DFT (PBEsol) run on Ba2Au6MgTl5 (Pm) finished: ΔHf = -0.4 eV/atom
DFT-LDA run on Zr2VAl3 (R-3m), ferromagnetic (0001) sheets with alternating magnetization finished: density of states within about 0.4 eV of the Fermi energy = 0.805 states/eV per atom, maximum local spin moment = 1.527 μB
TM run on Mo2VSi2 (P4/mbm), -2.4% biaxial strain parallel to (001) finished: density of states within about 0.2 eV of the Fermi energy = 0.802 states/eV per atom
rMS-RPBEl run on LaMnIn5 (P4/mmm), +1% biaxial strain in (100), no Poisson relaxation finished: net magnetic moment μ = 0.5 Bohr magnetons per atom
HSE06 hybrid DFT run on Mn2SnAl (P4/mmm) finished: net magnetic moment μ = 1.7 Bohr magnetons per atom
TPSS run on ordered Cs1.5Na0.5S (P-4m2) finished: calculated minimum direct energy gap = 2.189 eV
PET-OMat-S (machine-learned potential) run on Sn3Cu2AgS8 (R-3m) finished: cell volume per atom = 22 Å³/atom
r2SCAN meta-GGA run on Zr2Ti2Fe2As3 (Imm2) finished: ΔHf = -0.8 eV/atom
optPBE-vdW run on Ir5Ag (P4/mmm) finished: elastic stiffness c33 = 340.6 GPa, elastic stiffness c44 = 118.9 GPa, Voigt-Reuss-Hill Poisson ratio ν_VRH = 0.282, vL (polycrystal) = 4.664 km s⁻¹, transverse elastic wave velocity in the polycrystal = 2.569 km s⁻¹, elastic Debye temperature θD = 343.7 K
DFT-LDA run on Nb2VS2Se4 (P3m1) finished: calculated Eg = 0.0 eV
BEEF-vdW run on ordered Rb1.5K0.5CuP (Pm) finished: cell volume per atom = 30 Å³/atom
DFT (PBEsol) run on NbIr (P4/mmm), -2% uniaxial strain along [001] finished: reflectance at 589 nm = 55.41 %, real part of the complex refractive index at 193 nm = 1.219, Im(ñ) at 193 nm = 2.659
vdW-DF-C09 run on Mg2CoPN4 (I-42m) (remark: doubtful: it includes the strain energy of another functional's geometry) finished: ΔHf = -0.7 eV/atom
HSE06+D3 run on Xe (xenon) (Im-3m), 3 GPa finished: calculated minimum direct energy gap = 7.589 eV; vs measured: Xe (solid, Fm-3m) at ambient pressure: band gap 9.3 eV (55 K)
CHGNet 0.3.0+D3(BJ) (machine-learned potential) run on SiSe2 (silicon diselenide) (C2/c) finished: cell volume per atom = 26 Å³/atom; vs measured: SiSe2 (Ibam): volume 28.28 Å³/atom (diffraction)
PBE0-1/3 run on Pb2LiCuS2F2 (P-4m2), -3.6% biaxial strain in (001), no Poisson relaxation finished: calculated minimum direct energy gap = 3.607 eV